Compound, Symmetry, System, experimental value, Method, Remark, Result
Al3In2N3P2, "R3m, rhombohedral", -1.5% uniaxial strain along [0001], -, r²SCAN, -, a 3.530 Å; lattice constant c 44.05 Å; crystal density 4.344 g/cm^3; nearest-neighbor distance averaged over all atoms 2.058 Å; smallest first-neighbour distance of nitrogen 1.873 Å; maximum distance from N to its first-shell neighbors 2.167 Å
2H-LiS2Ta, -, -1% uniaxial strain along [1-100], -, r²SCAN, -, a 3.324 Å; lattice constant c 12.92 Å; crystal density 6.725 g/cm^3; nearest-neighbor distance averaged over all atoms 2.495 Å; smallest first-neighbour distance of sulfur 2.484 Å; maximum distance from S to its first-shell neighbors 2.541 Å
Ni2Ge3Si, Aem2, at 4.5 GPa, -, r²SCAN, -, a 5.603 Å; b-axis lattice constant 10.62 Å; lattice constant c 5.599 Å; crystal density 7.246 g/cm^3; nearest-neighbor distance averaged over all atoms 2.414 Å; smallest first-neighbour distance of germanium 2.414 Å
ordered Zr2ZnIn0.25Ga0.75, "Immm, orthorhombic", -1.5% biaxial strain in the (010) plane, -, r²SCAN, -, a 6.008 Å; b-axis lattice constant 8.078 Å; lattice constant c 12.31 Å; crystal density 7.313 g/cm^3; nearest-neighbor distance averaged over all atoms 2.921 Å; smallest first-neighbour distance of zirconium 2.900 Å
FLa2NSe, "C2/m, monoclinic", -, -, r²SCAN, -, a 13.54 Å; b-axis lattice constant 4.069 Å; lattice constant c 9.851 Å; crystal density 5.873 g/cm^3; nearest-neighbor distance averaged over all atoms 2.536 Å; conventional-cell β 125.7 °
AgAlMo8Nb4Ti2, "C2/m, monoclinic", -, -, r²SCAN, -, a 14.95 Å; b-axis lattice constant 4.507 Å; lattice constant c 7.815 Å; crystal density 8.771 g/cm^3; nearest-neighbor distance averaged over all atoms 2.714 Å; conventional-cell β 99.88 °
orthorhombic CoMnSi, -, +2% uniaxial strain along [010], "CoMnSi (Pnma): a = 5.863, b = 3.689, c = 6.859 Å (polycrystal, 295 K, X-ray diffraction, on the paper's own axes)", r²SCAN, -, a 5.735 Å; b-axis lattice constant 3.779 Å; lattice constant c 6.704 Å; crystal density 6.489 g/cm^3; nearest-neighbor distance averaged over all atoms 2.357 Å; smallest first-neighbour distance of silicon 2.257 Å
In3GaSe3S, R3m, -, -, r2SCAN+D3(BJ), -, a 3.914 Å; lattice constant c 49.68 Å; crystal density 5.164 g/cm^3; nearest-neighbor distance averaged over all atoms 2.569 Å; smallest first-neighbour distance of selenium 2.510 Å; maximum distance from Se to its first-shell neighbors 2.620 Å
Pt2Ag5Au5, Pmmm, -, -, r²SCAN, -, a 4.046 Å; b-axis lattice constant 4.119 Å; lattice constant c 12.23 Å; crystal density 15.60 g/cm^3; nearest-neighbor distance averaged over all atoms 2.856 Å; smallest first-neighbour distance of gold 2.822 Å
ordered CdS0.4Se0.2Te0.4, "I4mm, tetragonal", at 2 GPa, -, r²SCAN, -, a 4.045 Å; lattice constant c 28.81 Å; crystal density 6.768 g/cm^3; nearest-neighbor distance averaged over all atoms 2.727 Å; average Cd-site bond length (6 nearest neighbors) 2.872 Å
AsBi2Se2, "C2/m, monoclinic", at 4 GPa, -, r2SCAN+D3(BJ), -, a 10.82 Å; b-axis lattice constant 4.075 Å; lattice constant c 12.54 Å; crystal density 8.502 g/cm^3; nearest-neighbor distance averaged over all atoms 2.649 Å; smallest first-neighbour distance of bismuth 2.663 Å
B2GaP3, "Imm2, orthorhombic", -, -, HSE, -, a 3.376 Å; b-axis lattice constant 10.22 Å; lattice constant c 4.889 Å; crystal density 3.629 g/cm^3; nearest-neighbor distance averaged over all atoms 2.029 Å
Hf2S5SeSn, "P3m1, trigonal", -, -, HSE06+D3, -, a 3.647 Å; lattice constant c 18.29 Å; crystal density 5.636 g/cm^3; nearest-neighbor distance averaged over all atoms 2.555 Å; smallest first-neighbour distance of selenium 2.653 Å; maximum distance from Se to its first-shell neighbors 2.653 Å
N9Sb, "R-3, rhombohedral", at 1 GPa, -, HSE06+D3, -, a 7.107 Å; lattice constant c 19.38 Å; crystal density 2.913 g/cm^3; nearest-neighbor distance averaged over all atoms 1.260 Å; smallest first-neighbour distance of antimony 2.146 Å; maximum distance from Sb to its first-shell neighbors 2.146 Å
GeHgTe, "C2/m, monoclinic", -, -, GGA-PBEsol, doubtful, a 19.68 Å
ordered MgSn0.5Ge0.5O2, "Cm, monoclinic", -, -, r²SCAN, -, a 4.377 Å; b-axis lattice constant 4.279 Å; lattice constant c 11.02 Å; crystal density 4.893 g/cm^3; nearest-neighbor distance averaged over all atoms 2.031 Å; conventional-cell β 90.44 °